DFT results

crystal & case & functional & cell volume per atom [A^3/atom] & lab value \\
\hline
B1 ZnS & biaxially strained by -0.8% in the (001) plane & DFT-PBEsol & 15.7 & unstrained ZnS (P63mc): volume = 19.81 Å³/atom (diffraction) \\